{"compound": "ordered CsCl0.5Br0.5", "space_group": "P4mm, No. 99", "system": "-1.5% equibiaxial strain in (001)", "method": "PET-OMAD-S (machine-learned potential)", "strain energy per atom [meV per atom]": 1.906, "mean in-plane stress σ∥ (positive = tensile) [GPa]": -0.577}
{"compound": "Al3W2", "space_group": "Fmmm, No. 69", "method": "WC", "N(E) within ~0.2 eV of EF [states/eV per atom]": 0.480}
{"compound": "Cu4Na2S3", "space_group": "C2/m, No. 12", "method": "r2SCAN+rVV10", "remark": "doubtful: it includes the strain energy of another functional's geometry", "formation enthalpy [eV per atom]": -0.66}
{"compound": "Al5InAs6", "space_group": "P3m1, No. 156", "method": "MACE-MPA-0+D3(BJ) (machine-learned potential)", "cell volume per atom [Å^3/atom]": 23.7}
{"compound": "PbLa3", "space_group": "Pm-3m, No. 221", "method": "PBE+D3(BJ)", "remark": "doubtful", "average electron speed at the Fermi level [10⁵ m/s]": 3.102}
{"compound": "ordered MoS0.5Se1.5", "space_group": "P-3m1, No. 164", "method": "PBE+D3(BJ)", "cell volume per atom [Å^3/atom]": 19.1}
{"compound": "SrCu2O2", "space_group": "I41/amd", "system": "+2% biaxial strain in the (110) plane", "method": "rigid-ion Morse (force field)", "remark": "doubtful: it relaxed to a cell whose proportions differ from the given one's by over 8%", "cell volume per atom [Å^3/atom]": 13.9}
{"compound": "SnGe2O6", "space_group": "C222, No. 21", "method": "LDA", "electron band mass [m_e]": 0.61}
{"compound": "InCuLi2", "space_group": "Fm-3m, No. 225", "method": "PET-OMat-S (machine-learned potential)", "cell volume per atom [Å^3/atom]": 15.6}
{"compound": "NiRu2", "space_group": "Fm-3m, No. 225", "method": "MACE-MPA-0 (machine-learned potential)", "frequency of the lowest Γ-point optical mode (negative values denote imaginary frequencies) [cm⁻¹]": 126.0}
{"compound": "alpha-V2O5", "space_group": "Pmmn, No. 59", "method": "r²SCAN", "Debye temperature from elastic wave velocities [K]": 455.7}
{"compound": "SnCuO2", "space_group": "I4mm, No. 107", "method": "PBE", "ρ [g/cm^3]": 5.535, "average nearest-neighbor distance [angstrom]": 2.072, "unit-cell edge length a [angstrom]": 3.866, "cell length c [angstrom]": 8.603}
{"compound": "LiPSe2", "space_group": "C2/m, No. 12", "method": "PET-OMat-S (machine-learned potential)", "Debye temperature from elastic wave velocities [K]": 218.1}
{"compound": "WNbO4", "space_group": "Cmmm, No. 65", "system": "uniaxial strain ∥ [001]: +2.25%", "method": "PBE", "maximum distance from W to its first-shell neighbors [angstrom]": 2.060, "⟨ε⊥⟩ [%]": -0.592}
{"compound": "Sn", "space_group": "R-3", "experimental value": "Sn (I41/amd): volume = 27.06 Å³/atom (298 K, diffraction)", "method": "r²SCAN", "cell volume per atom [Å^3/atom]": 31.5}
{"compound": "BiAgCs2Br6", "space_group": "Fm-3m, No. 225", "system": "uniaxial strain ∥ [111]: -1.5%", "method": "PBEsol", "average ε∞": 5.495, "static refractive index n(0) averaged over directions": 2.344, "extraordinary minus ordinary refractive index": -0.004}